BaCo$_{2}$O$_{6}$Sr in P$\bar{6}$m2, #187 by r2SCAN+U (remark: the magnetic order is undecided) -> site magnetic moment (max.) 0.96 μ_B, μ_0M_s 0.18 T, energy of the lowest non-ferromagnetic order relative to the ferromagnetic state 0.0 meV per magnetic atom
Bi$_{4}$Pr$_{3}$Pt$_{3}$ in I$\bar{4}$3d, #220, compare: mixture by PBEsol against the same mixture -> PBEsol energy relative to the mixture of competing phases 33 meV atom⁻¹
Ba2ZrB4O10 in C2 by r2SCAN -> crystallographic density D$_{x}$ 5.23 g cm⁻³, E$_{coh}$ 6.74 eV/atom
IrTe6Br3 in R-3c by r2SCAN+D4 -> formation energy per atom -0.3 eV/atom
F$_{6}$SrV$_{2}$ in P$\bar{3}$1m, #162 by r2SCAN+U -> crystallographic density D$_{x}$ 3.78 g cm⁻³, formation energy with respect to competing phases 28 meV atom⁻¹
ClLi$_{7}$N$_{2}$ in Cmmm, #65 by r2SCANh -> calculated bandgap 2.7 eV
BaCu$_{2}$ in P6/mmm, #191 by r2SCAN -> incompressibility 43 GPa
VBr$_{3}$ (vanadium tribromide) in C2/c, #15 by r2SCAN+U+rVV10 -> crystallographic density D$_{x}$ 4.26 g cm⁻³, formation energy with respect to competing phases 30 meV atom⁻¹ [measured: VBr3 (R-3): density 4.41 g/cm³ (X-ray density)]
CsIMnO$_{6}$ in P312, #149 by HSE06 -> calculated bandgap 4.1 eV
CrCsF$_{4}$ in P$\bar{6}$2m, #189 by r2SCAN+U+rVV10 -> formation energy per atom -3.1 eV/atom
CdZr$_{3}$ in Pm$\bar{3}$m, #221 by r2SCAN+rVV10 -> calculated bandgap 0.0 eV
BSr in Cmcm, #63 by r2SCAN -> net magnetic moment μ 0.0 μ_B/atom
CrMoBr2Cl4 in Fdd2 by r2SCAN+U+rVV10 -> net magnetic moment μ 0.8 μ_B/atom
FeGeLi$_{2}$O$_{4}$ in Cm, #8 by r2SCAN+U -> net magnetic moment μ 0.0 μ_B/atom
Ti2TcO6 in P-31m by r2SCAN+U -> net magnetic moment μ 0.0 μ_B/atom
SnBr$_{2}$ (stannous bromide) in P4$_{2}$/mnm, #136 by r2SCAN+rVV10 -> formation energy per atom -0.8 eV/atom [measured: SnBr2 (Pnma): formation enthalpy -63.6 kcal/mol, or -0.919 eV/atom (single crystal, 298 K)]
Mn$_{2}$MoO$_{6}$Ti in P1, #1 by r2SCAN+U -> volume per atom 11 Å³ per atom
BiBr$_{2}$Sn in P2$_{1}$/m, #11, gap: HSE06, wavelength: 589, thickness: 500 by r2SCAN+rVV10 with independent particles and HSE06's gap -> ε$_{∞}$ (IPA) 9.80
CaSO$_{4}$·2H$_{2}$O gypsum by r2SCAN+rVV10 -> volume per atom 10 Å³ per atom [measured: volume 10.31 Å³/atom (293 K, diffraction)]
Cd$_{2}$InKTe$_{4}$ in I$\bar{4}$2m, #121 by PBE -> calculated minimum direct band gap 0.65 eV
Sc4OsC5 in Pmmm by r2SCAN -> formation energy per atom -0.4 eV/atom
GeO$_{6}$PbTe in P312, #149 by r2SCAN -> net magnetic moment μ 0.0 μ_B/atom
FeO(OH) (iron(III) oxide-hydroxide) in P2$_{1}$/c, #14 by r2SCAN+U -> volume per atom 8 Å³ per atom [measured: FeO(OH) (Cmc21): volume 9.32 Å³/atom (diffraction)]
CuP$_{2}$ScSe$_{6}$ in P31c, #159 by PBE -> calculated bandgap 1.6 eV